| Crystal | Symmetry | System | Functional | Remark | Atomic volume [Å3/atom] | lab value |
|---|---|---|---|---|---|---|
| In8Te2Se3S3 | P3m1 | - | PBE+D3(BJ) | - | 29.7 | - |
| Pb2Au4P3Sb | Cm | +2% uniaxial strain along [100] | PET-MAD-S 1.6 (machine-learned potential) | - | 23.6 | - |
| InNaO2 | P3m1 | at 4 GPa | PET-MAD-S 1.6 (machine-learned potential) | - | 15.0 | - |
| cubic ZrBaO3 | Pm-3m | -1% biaxial strain in the (110) plane | MACE-MPA-0+D3(BJ) (machine-learned potential) | - | 15.0 | unstrained ZrBaO3 (Pm-3m): volume 14.73 Å³/atom (diffraction) |
| CoNi3Si4 | Pm | - | DFT (PBEsol) | - | 11.7 | - |
| MnP-type NiSi | Pnma | - | GFN1-xTB (tight binding) | doubtful: it relaxed to a cell whose proportions differ from the given one's by over 8% | 13.9 | volume 12.15 Å³/atom (diffraction) |
| NbLaBa2O6 | C2/m | - | DFT (PBE) | - | 16.5 | volume 15.61 Å³/atom (300 K, diffraction) |
| NiCoMn2Ge2 | P-6m2 | -1% biaxial strain in the (0001) plane | rev-vdW-DF2 | - | 12.1 | - |
| cinnabar-type CdTe | - | -1.5% biaxial strain in the (0001) plane | DFT (PBE) | - | 31.4 | unstrained CdTe (F-43m): volume 34.01 Å³/atom (diffraction) |
| NbTaTiC3 | P3m1 | +1.5% biaxial strain in the (10-10) plane | DFT-LDA | - | 10.7 | - |
| CuPt-ordered GaInAs2 | - | -2% biaxial strain in the (0001) plane | DFT (PBE) | - | 26.0 | - |
| HgAuH3 | Pm-3m | - | PET-MAD-S 1.6 (machine-learned potential) | - | 11.4 | - |
| NbTiBa2O6 | P4/mmm | - | AM05 | - | 13.2 | - |
| Mo2AgLaO6 | P4/mmm | at 8 GPa | DFT (PBE) | - | 12.1 | - |
| HfNbCN | R3m | +1.5% uniaxial strain along [1-100] | DFT-LDA | - | 11.2 | - |
| SnSi7 | P3m1 | +3.6% uniaxial strain along [0001] | GFN1-xTB (tight binding) | - | 23.5 | - |
| VTa3S10 | Pmm2 | - | MACE-MPA-0 (machine-learned potential) | - | 22.1 | - |
| stannite SnMnCu2S4 | I-42m | +1% biaxial strain in the (110) plane | DFT (PBEsol) | - | 19.8 | - |
| ZrSi2O6 | C222 | - | SevenNet-l3i5 (machine-learned potential) | - | 17.6 | - |
| AlGa2P2N | P3m1 | - | MACE-MPA-0 (machine-learned potential) | - | 17.2 | - |
| HfTe2 | P-3m1 | at 6 GPa | r2SCAN+rVV10 | - | 26.7 | - |
| AlGa3AsSb3 | P3m1 | +2% biaxial strain in the (10-10) plane | DFT (PBE) | - | 29.3 | - |
| SnCdO2 | P4mm | at 2 GPa | SevenNet-l3i5+D3(BJ) (machine-learned potential) | - | 15.1 | - |
| GaIn5N6 | P3m1 | -1% uniaxial strain along [11-20] | GFN1-xTB (tight binding) | - | 16.5 | - |